PBE predicts that Bi2 Ni3 Sn2 in Cm, monoclinic has a volume of 20 Å³/atom.
PBE gives Cd2 Mg2 Se3 Te1 in P3m1, trigonal a wavenumber of the lowest-lying optical phonon at the Brillouin zone centre (negative if imaginary) of 29.40 1/cm.
PBEsol gives InGaP2 in P3m1 (+1% uniaxial strain along [0001]) an a of 3.975 Å, a lattice constant c of 6.655 Å, a calculated density of 4.494 g/cm^3, an average distance from each atom to its closest neighbor of 2.412 Å, a minimum distance from In to its nearest neighbors of 2.495 Å and a d_max from In to its first coordination shell of 2.556 Å.
PBE+D3 gives trigonal Te a volume of 33 Å³/atom. In the lab, it shows a volume of 33.77 Å³/atom (diffraction).
PBE gives Fe5 Ge2 Hf1 Sn2 in Cm, monoclinic (+3% biaxial strain in the (100) plane) a d_max from Ge to its first coordination shell of 3.119 Å and a strain perpendicular to the (100) plane of -1.950 %.
PBEsol predicts that B1 Ga3 In1 in Pm3̄m, cubic has a ΔHf of 0.4 eV atom⁻¹.
optB88-vdW gives Hf1 S1 Se1 in P3m1, trigonal (remark: without LO-TO splitting) a highest phonon wavenumber at q = 0 (without LO–TO splitting) of 302 1/cm.
PW91 predicts that TaSiC2 in P3m1 (remark: doubtful: it includes the strain energy of another functional's geometry) has a ΔHf of -0.1 eV atom⁻¹.